Computed values

* GaAl2P2N [Imm2], (100) surface, 7.2 Å film: PBE0@PBE theoretical band gap 2.24 eV
* CeCu2SiGe [I4mm], (100) surface plane, 4.1 Å thick: PBEsol density of states within about 0.2 eV of the Fermi level 1.880 states/eV per atom, spin polarisation near the Fermi level 78.57 %, largest spin moment on one atom 0.768 μB
* ordered GaP0.5As0.5 [Pmn21]: PBE+D3(BJ) theoretical band gap 0.80 eV [experimental value: GaP0.5As0.5 (alloy, F-43m): band gap = 2.0 eV (300 K)]
* GeBiSbTe4 [Pm], nanosheet, thickness of 2 layers: rev-vdW-DF2 (remark: doubtful) work function 5.40 eV
* rock-salt RbF [Fm-3m], (001) surface, 11.5 Å film: PBEsol electron affinity 0.74 eV
* titanium molybdenum nitride (TiMoN2) [P-3m1]: PBE density of states within about 0.2 eV of the Fermi level 0.272 states/eV per atom, mean Fermi velocity 3.656 10⁵ m/s
* Ga2SeS [P3m1], sheet, 1 layer: PBE+D3 hole mass (harmonic mean over directions) 3.149 m_e
* 3R-tungsten disulfide, nanosheet, thickness of 2 layers: PBE+D3(BJ) (remark: doubtful) ionization potential 5.19 eV [experimental value: WS2 (R3m): ionisation energy = 5.74 eV (film, 1 layer)]
* WMoSi2C4 [P3m1], Al substituting for Si (site 1 of 2), 1 in 8: r2SCAN+SOC (remark: doubtful: it includes the strain energy of another functional's geometry) substitution energy 0.58 eV
* Hf3SSe5 [P3m1], H_i^{0}, 36-atom supercell: r2SCAN+rVV10 (remark: doubtful: the moment doesn't fit the electron count, so bands are partly filled on this k-mesh) net spin moment of the cell 0.771 μB, largest spin moment on one atom 0.069 μB
* marcasite-type iron diselenide, Mn_Fe, 1/8 substitution: PBEsol lattice constant a 4.757 Å, lattice constant b 5.713 Å, lattice constant c 3.535 Å, mean distance from the doped site to its 6 nearest neighbours 2.358 Å, change in volume per atom 0.557 %
* NbMo [Cmmm], neutral Mo vacancy, 32-atom cell, Mo-rich: MACE-MPA-0 (machine-learned potential) formation energy 3.32 eV
* SiSn [P3m1], Al substituting for Si (next to 4 Si), 1 in 12: PET-OMAD-S (machine-learned potential) substitution energy -0.17 eV
* ordered In0.75Ga0.25Te [Pm], nanosheet, thickness of 3 layers: r2SCAN+rVV10 hole mass (harmonic mean over directions) 1.244 m_e
* CoMnCTe [Pmn21]: PBEsol formation energy 0.20 eV/atom
* Nb2CN [R-3m]: PBEsol density of states within about 0.2 eV of the Fermi level 0.311 states/eV per atom, mean Fermi velocity 7.243 10⁵ m/s
* Mg3ZnO4 [P4/mmm], (110) surface, 6.3 Å film: PBE (remark: doubtful: it includes the strain energy of another functional's geometry) surface energy 0.78 J/m2
* Ti2GeO6 [C222]: SevenNet-l3i5+D3(BJ) (machine-learned potential) (remark: doubtful: the cell and its end members may not have kept one structure) energy of mixing from TiO2 and GeO2 in the P6222 structure -23.49 meV/atom
* Ru2NiCu intermetallic [R-3m], (11-20) surface plane, 3.9 Å thick: PBE work function 4.04 eV
* CaHfAs2 [R-3m], neutral O interstitial, under -0.5% of biaxial strain in the (0001) plane ({111} on the underlying cubic axes), 28-atom cell, from the pure elements: TPSS (remark: doubtful: it includes the strain energy of another functional's geometry) formation energy -1.75 eV
* NiCu2 intermetallic [Immm], V_Ni^{0}, 27-site supercell, μ_Cu at the Cu-rich limit: PBEsol formation energy 1.23 eV
* tetragonal spinel manganese(II,III) oxide: PBEsol largest spin moment on one atom 4.029 μB [experimental value: ordered moment = 3.64 μB (hausmannite, for Mn, 4.7 K, octahedral B site)]
* In3Al3As2Sb4 [P3m1], As_Sb^{0} (site 2 of 4), 48-atom supercell, referenced to the pure elements: r2SCAN formation energy -0.43 eV
* pyrite-type platinum dibismuthide [Pa-3], (001) surface plane, 13.4 Å thick: PBEsol mean distance to the nearest neighbour 2.728 Å, distance between the film's outermost nuclei 11.57 Å, shortest distance between two atoms 2.715 Å
* AlIn2GaPAs3 [Pm]: PBEsol formation energy -0.28 eV/atom
* NaBiSSe [R3m], (11-20) surface, 8.2 Å film: PBEsol ionization potential 4.83 eV
* In2Al2P2SbAs [Pm]: B3LYP theoretical band gap 1.44 eV
* InGaNAs, thin film exposing the (11-20) face, about 7 Å thick, orientation given in the ordered crystal's axes, with antimony in place of the outermost arsenic: PBEsol mean distance to the nearest neighbour 2.168 Å, height between the outermost atoms 7.354 Å, distance from a replaced site to the nearest atom of the rest of the film 2.745 Å
* Pt2SeTe3 [Cm]: r2SCAN density of states within about 0.2 eV of the Fermi level 0.337 states/eV per atom
* cadmium tin sulfide (Cd2SnS3) [P-3m1], V_S^{0} (next to 3 Cd and 3 Sn), 24-atom supercell, referenced to the pure elements: r2SCAN formation energy 2.48 eV
* SnGeSiN4 [P21/m], (010) surface plane, 7.9 Å thick: HSE03 ionization potential 6.23 eV
* AgBiSCl2 [Cmcm]: PET-OMat-S (machine-learned potential) volume 25.2 Å³/atom [experimental value: volume = 24.02 Å³/atom (diffraction)]